First-principles data

## Sc4PdNi2Cu (#166)
MACE-MPA-0 (machine-learned potential) results
lowest optical phonon at the zone centre (negative if imaginary): 73.00 cm⁻¹

## Ba2CuIn (#225)
PET-OMAD-S (machine-learned potential) results
lowest optical phonon at the zone centre (negative if imaginary): 38.87 cm⁻¹

## CoAlGe (#129), biaxially strained by +2% in the (110) plane, cell otherwise fixed
PET-OMat-S (machine-learned potential) results
lowest optical phonon at the zone centre (negative if imaginary): 127.1 cm⁻¹

## Ba2IrZnO6 (#225), biaxially strained by +2% in the (001) plane, cell otherwise fixed
PET-OMat-S (machine-learned potential) results
remark: not the ground state
lowest optical phonon at the zone centre (negative if imaginary): 71.00 cm⁻¹

## TiS2 (#136), P = 6 GPa
GFN1-xTB (tight binding) results
lowest optical phonon at the zone centre (negative if imaginary): -52.79 cm⁻¹

## BaCaCdSb2 (#36)
SevenNet-0 (machine-learned potential) results
lowest optical phonon at the zone centre (negative if imaginary): 34.33 cm⁻¹

## CsAuZrF6 (#5)
PBEsol results
lowest optical phonon at the zone centre (negative if imaginary): -157.8 cm⁻¹
mean electronic relative permittivity: 2.293
long-wavelength refractive index (mean over directions): 1.514

## Nb3Mn (Cmmm)
HSE06 results
lowest optical phonon at the zone centre (negative if imaginary): 111.7 cm⁻¹

## MgBe2ZnS4 (#111), ε_biax = +1% in the (001) plane
HSE06 results
lowest optical phonon at the zone centre (negative if imaginary): 117.9 cm⁻¹

## AgBF4 (#63)
PBEsol results
lowest optical phonon at the zone centre (negative if imaginary): 15.16 cm⁻¹
mean electronic relative permittivity: 2.211
long-wavelength refractive index (mean over directions): 1.487

## LaAl2Si2 (P-3m1)
PET-MAD-S 1.6 (machine-learned potential) results
lowest optical phonon at the zone centre (negative if imaginary): 125.0 cm⁻¹

## K2TeSe3 (Cc)
PBEsol results
lowest optical phonon at the zone centre (negative if imaginary): 43.55 cm⁻¹
mean electronic relative permittivity: 5.396
long-wavelength refractive index (mean over directions): 2.323

## AlB4N5 (#119), P = 7.5 GPa
r2SCAN results
lowest optical phonon at the zone centre (negative if imaginary): 256.5 cm⁻¹
mean lattice thermal conductivity at 300 K: 273.4 W/(m K)
lattice thermal conductivity across the c axis at 300 K: 333.8 W/(m K)
mean lattice thermal conductivity at 300 K with a single isotope of each element: 321.1 W/(m K)

## Pt2CoAl3 (#123), -1.5% axial strain in the [110] direction
HISS results
lowest optical phonon at the zone centre (negative if imaginary): 51.00 cm⁻¹

## Mg3CdO4 (#47), +0.75% axial strain in the [100] direction
PBEsol results
lowest optical phonon at the zone centre (negative if imaginary): 114.3 cm⁻¹
mean electronic relative permittivity: 3.983
long-wavelength refractive index (mean over directions): 1.996

## SnGe7 (Pmm2)
PBEsol results
lowest optical phonon at the zone centre (negative if imaginary): 54.39 cm⁻¹
mean lattice thermal conductivity at 300 K: 23.37 W/(m K)
mean lattice thermal conductivity at 300 K with a single isotope of each element: 25.17 W/(m K)
experiment: Ge0.875Sn0.125 (alloy, Fd-3m): thermal conductivity = 5.2 W/(m K) (film, 700 nm, 295 K, Raman thermometry)

## Zr2InAl (#65)
PBEsol results
lowest optical phonon at the zone centre (negative if imaginary): 58.69 cm⁻¹
electron-phonon coupling constant λ: 0.512
electrons' mean free path at 300 K: 5.399 nm

## SC16 GaAs
BEEF-vdW results
lowest optical phonon at the zone centre (negative if imaginary): 71.28 cm⁻¹

## CaYPt2 (P4/mmm)
PET-OMat-S (machine-learned potential) results
lowest optical phonon at the zone centre (negative if imaginary): 67.58 cm⁻¹

## SrIrPdGa2 (#119)
PBEsol results
lowest optical phonon at the zone centre (negative if imaginary): 105.2 cm⁻¹
resistivity from phonons at 300 K (in the basal plane): 24.93 μΩ cm
resistivity from phonons at 300 K (along c): 13.81 μΩ cm
electron-phonon coupling constant λ: 0.296
electrons' mean free path at 300 K: 8.411 nm

## CrSn2 (#139)
HSE06 results
lowest optical phonon at the zone centre (negative if imaginary): 135.8 cm⁻¹

## Zr2Cd (#139)
PBEsol results
lowest optical phonon at the zone centre (negative if imaginary): 101.0 cm⁻¹
resistivity from phonons at 300 K (in the basal plane): 26.90 μΩ cm
resistivity from phonons at 300 K (along c): 29.52 μΩ cm
electron-phonon coupling constant λ: 0.431
electrons' mean free path at 300 K: 5.486 nm

## Ti3NbGa2N2 (#156)
r2SCAN results
lowest optical phonon at the zone centre (negative if imaginary): 94.04 cm⁻¹

## Sc2NiAs (#38), ε_biax = -1% in the (001) plane
r2SCAN results
lowest optical phonon at the zone centre (negative if imaginary): 135.5 cm⁻¹